Crystal, Symmetry, Case, Theory, Remark, Result, experimental value
orthorhombic LuFeO3, Pnma, -, DFT-PBEsol, -, volume 10.7 Å³/atom, volume = 10.94 Å³/atom (diffraction)
inverse Heusler Fe2CoSi, -, -, DFT-r2SCAN, -, lattice constant a 5.562 Å, "a = 5.64 Å (polycrystal, 295 K, powder X-ray diffraction)"
Na2Ti2Sb2O, "I4/mmm, No. 139", -, rev-vdW-DF2, -, lattice constant a 4.118 Å; lattice constant c 16.678 Å, "a = 4.153, c = 16.56 Å (diffraction)"
cubic rubidium sulfide, -, -, DFT (LDA), -, lattice constant a 7.523 Å, a = 7.65 Å (antifluorite)
antimony arsenide, "R3m, No. 160", -, DFT-HSE06, -, lattice constant a 4.070 Å; lattice constant c 10.815 Å, "a = 4.066, c = 10.889 Å (single crystal, 295 K, single-crystal X-ray diffraction)"
lithium tetraborate, "I4_1cd, No. 110", -, RPBE, it relaxed far from the starting structure, bulk modulus 42 GPa, -
RbSn2Br5, "I4/mcm, No. 140", -, B3LYP, -, energy of formation -1.15 eV/atom, -
LaIr3, "R-3m, No. 166", -, r2SCANh, -, energy of formation -0.61 eV/atom, -
B1 barium oxide, -, -, DFT-HSE06, -, isotropic shear modulus 37.6 GPa; isotropic Young's modulus 96.7 GPa; isotropic Poisson's ratio 0.286; elastic constant C11 126 GPa; elastic constant C12 50.2 GPa; elastic constant C13 50.2 GPa, "shear modulus = 36 GPa (cubic, single crystal, 298 K, Hill average from single-crystal moduli), Poisson's ratio = 0.287 (rock salt, 296 K, adiabatic, Hill average of single-crystal constants, ultrasonic pulse), C11 = 126 GPa, C12 = 48.1 GPa (single crystal, 293 K, ultrasonic)"
Th3P4-type La3Se4, -, -, AM05, -, energy of formation -2.02 eV/atom, "formation enthalpy = -1340 kJ/mol, or -1.984 eV/atom (298 K)"
chalcopyrite copper aluminum diselenide, -, -, HSEsol, -, calculated least direct gap 2.29 eV, band gap = 2.6 eV
vacancy-ordered double perovskite Rb2SnBr6, Fm-3m, on the r2SCAN+rVV10 structure, DFT-HSE06, -, calculated band gap 2.23 eV, -
alpha-cadmium sulfate, -, -, DFT (LDA), -, energy of formation -1.67 eV/atom, "formation enthalpy = -933.4 kJ/mol (single crystal, 298 K)"
arsenic pentoxide, "P2_12_12_1, No. 19", -, PBE0, -, volume 12.2 Å³/atom, volume = 12.07 Å³/atom (diffraction)
barium nickel tantalate, "P-3m1, No. 164", -, r2SCAN+D4, in its own antiferromagnetic order, net moment 0.00 μB/atom, -
rock-salt EuTe, Fm-3m, -, vdW-DF3-opt2, -, isotropic shear modulus 25.9 GPa; isotropic Young's modulus 63.4 GPa; isotropic Poisson's ratio 0.223; elastic constant C11 107 GPa; elastic constant C12 3.6 GPa; elastic constant C13 3.6 GPa, "C11 = 93.6 GPa (77.6 K), C12 = 6.7 GPa (77.6 K)"
Cr3B4, Immm, -, r2SCAN+D3, -, lattice constant a 2.916 Å; lattice constant b 2.969 Å; lattice constant c 12.835 Å, "a = 2.949, b = 2.992 Å (powder, X-ray diffraction, on the paper's own axes)"
CrB-type yttrium monosilicide, "Cmcm, No. 63", -, r2SCAN0, -, volume 21.5 Å³/atom, -
B1 magnesium oxide, -, -, DFT-HSE06, -, bulk modulus 167 GPa, bulk modulus = 160.3 GPa (periclase)
wittichenite BiCu3S3, -, -, RPBE, -, energy of formation -0.18 eV/atom, "formation enthalpy = -209.9 kJ/mol (powder, 298 K, EMF with solid electrolyte)"
LiSrBO3, "P2_1/c, No. 14", -, vdW-DF-cx, -, lattice constant a 6.437 Å; lattice constant b 6.725 Å; lattice constant c 7.672 Å; cell angle β 122.47 degrees, "a = 6.476, b = 6.684 Å (diffraction, on the paper's own axes)"
iron trigallide, "P4_2/mnm, No. 136", -, DFT-PBE, -, energy of formation -0.23 eV/atom, "formation enthalpy = -99.2 kJ/mol (powder, 298 K, direct synthesis calorimetry)"
dhcp lanthanum, "P6_3/mmc, No. 194", -, PBE0, -, isotropic shear modulus 15.0 GPa; isotropic Young's modulus 37.5 GPa; isotropic Poisson's ratio 0.254; elastic constant C11 48.0 GPa; elastic constant C12 17.4 GPa; elastic constant C13 12.0 GPa, "shear modulus = 14.9 GPa (dhcp), Young's modulus = 37.9 GPa, Poisson's ratio = 0.288 (A3 (hexagonal))"
NaFeO2, Pna21, -, vdW-DF3-opt2, -, volume 13.4 Å³/atom, volume = 13.60 Å³/atom (diffraction)